Q: What does PET-MAD-S 1.6 (machine-learned potential) give for Li2PdIn (F-43m)?
A: The cell volume per atom is 16.0 A^3/atom.

Q: What does GGA-PBE give for VFeNi6 (Fm-3m) (remark: doubtful)?
A: The DOS within ~0.2 eV of EF is 0.684 states/eV per atom and the spin polarisation near the Fermi level is 10.12 %.

Q: What does optB86b-vdW give for Co4HfSi4Zr (C2/m) (uniaxially strained by -3% along [100])?
A: The DOS within ~0.2 eV of EF is 0.571 states/eV per atom.

Task: estimate the PBEsol+D3(BJ) result for Mg2GeSiN4 (Pc).
Answer: hole effective mass (harmonic mean over directions) 1.512 m_0

Task: estimate the GGA-PBE result for cubic perovskite BaMoO3 (Pm-3m).
Answer: DOS within ~0.2 eV of EF 0.400 states/eV per atom, Hill shear modulus 87.04 GPa, E_VRH 224.3 GPa, elastic stiffness coefficient c11 291.9 GPa, elastic stiffness coefficient c12 119.2 GPa and elastic stiffness coefficient c44 87.50 GPa
Experimentally, BaMoO3 (Pm-3m) has a shear modulus of 94 GPa (cubic perovskite).

Q: What does SevenNet-0 (machine-learned potential) give for Co2Cu3Ni3 (P4mm)?
A: The cell volume per atom is 11.2 A^3/atom.

Q: What does r²SCAN give for Cl6CuK3Na (R-3m)?
A: The volumetric mass density is 2.240 g/cc, the mean nearest-neighbour (NN) spacing is 2.663 Å, the lattice parameter a is 12.59 Å, the c-axis length is 6.751 Å and the mean distance d_avg of the 6 nearest atoms from the Cu site is 2.478 Å.

Task: estimate the HSE06@PBE result for AlGe2TaO6 (Fm-3m) (at 5 GPa).
Answer: calculated energy gap 3.17 eV

Task: estimate the GGA-PBE result for a 2D sheet of GeSb2Te4 (+2% equibiaxial in-plane strain) (remark: doubtful: the gap is so narrow that the bands may be crossed or inverted).
Answer: calculated energy gap 0.13 eV

Task: estimate the HSE06@PBE result for AlGa2InO6 (R3) (shear strain of +3.38% between the [0001] and [11-20] directions).
Answer: calculated energy gap 4.31 eV

Task: estimate the HSE06@PBE result for BaMgO7Te2 (Ama2).
Answer: calculated energy gap 3.81 eV

Task: estimate the GGA-PBE result for MoSi4Ti2Zr (Pmm2).
Answer: DOS within ~0.2 eV of EF 0.646 states/eV per atom

Q: What does PBE0@PBE give for InTe (C2/m) (remark: doubtful: the step to a band edge, which was taken from another method's bands, may not hold here)?
A: The calculated smallest valence-to-conduction band gap at the same k-point is 1.139 eV.
In the lab, InTe (tetragonal TlSe-type, I4/mcm) shows a band gap of 0.4 eV (77 K, scanning tunnelling spectroscopy).

Q: What does DFT-LDA give for Cd3Mg2STe4 (Cm) (uniaxially strained by -1.6% along [010]) (remark: doubtful)?
A: The hole effective mass (harmonic mean over directions) is 0.528 m_0.

Task: estimate the PET-MAD-S 1.6 (machine-learned potential) result for Hg2MgSe6Zn3 (Cc).
Answer: compression modulus 53 GPa

Task: estimate the GGA-PBEsol result for Heusler Co2GaMn (Fm-3m).
Answer: compression modulus 219 GPa

Q: What does GGA-PBEsol give for HfMnO6Sr2 (P4/mmm) (remark: not the ground state; doubtful)?
A: The DOS within ~0.2 eV of EF is 0.151 states/eV per atom and the spin polarisation near the Fermi level is 89.65 %.

Q: What does r2SCAN+D3(BJ) give for AsBiSe2Te (R3m)?
A: The me* is 0.38 m_0.

Q: What does GGA-PBEsol give for rhombohedral AsF6Na (remark: doubtful)?
A: The cell volume per atom is 14.3 A^3/atom.

Q: What does GGA-PBE give for cubic BaO3Ti ((110) in-plane biaxial strain of -1.5%)?
A: The energy relative to the unstrained structure is 6.667 meV/atom and the mean in-plane normal stress in the tension-positive convention is -5.639 GPa.

Task: estimate the r²SCAN result for Ba2LaO6Sb (R-3) (shear strain of +0.75% between the [1-100] and [11-20] directions).
Answer: energy relative to the unstrained structure 0.104 meV/atom and τ 0.332 GPa

Task: estimate the GGA-PBEsol result for rhombohedral AlLaO3 (uniaxially strained by +1% along [0001]).
Answer: energy relative to the unstrained structure 1.133 meV/atom and tension-positive uniaxial stress 3.601 GPa

Task: estimate the PET-MAD-S 1.6 (machine-learned potential) result for AlInSb2 (P-4m2) (uniaxially strained by +1% along [100]).
Answer: energy relative to the unstrained structure 0.589 meV/atom and tension-positive uniaxial stress 0.603 GPa

Task: estimate the PET-OMAD-S (machine-learned potential) result for defect chalcopyrite CdIn2Se4 (I-4).
Answer: formation energy -0.54 eV atom⁻¹

Q: What does r²SCAN give for AuCoSi4 (R-3m)?
A: The DOS within ~0.2 eV of EF is 0.334 states/eV per atom.

Task: estimate the GW (G₀W₀@PBEsol) result for rock-salt KCl (Fm-3m).
Answer: calculated smallest valence-to-conduction band gap at the same k-point 8.097 eV
In the lab, it shows a band gap of 8.5 eV.

Task: estimate the GGA-PBEsol result for PtRu (R-3m) ((0001) in-plane biaxial strain of +1%).
Answer: lowest zone-center optical phonon frequency (negative if imaginary) 121.4 cm-1

Task: estimate the PET-OMat-S (machine-learned potential) result for Au2CoCuPd2 (Pm) ((001) in-plane biaxial strain of -2%).
Answer: cell volume per atom 14.8 A^3/atom

Q: What does GGA-PBEsol give for SSe3Sn4 (P4/mmm)?
A: The volumetric mass density is 6.036 g/cc, the mean nearest-neighbour (NN) spacing is 2.920 Å, the lattice parameter a is 4.161 Å, the c-axis length is 11.82 Å and the mean distance d_avg of the 6 nearest atoms from the Sn site is 2.947 Å.

Task: estimate the SevenNet-l3i5 (machine-learned potential) result for AlNbO4 (P2_1/c).
Answer: formation energy -2.52 eV atom⁻¹

Task: estimate the GGA-PBEsol result for Co6NbW (P-6m2) ((0001) in-plane biaxial strain of -2.4%).
Answer: calculated energy gap 0.00 eV

Q: What does PET-MAD-S 1.6 (machine-learned potential) give for Mg2O6SiTi (R3) (uniaxially strained by -3% along [1-100])?
A: The energy relative to the unstrained structure is 8.795 meV/atom and the tension-positive uniaxial stress is -9.999 GPa.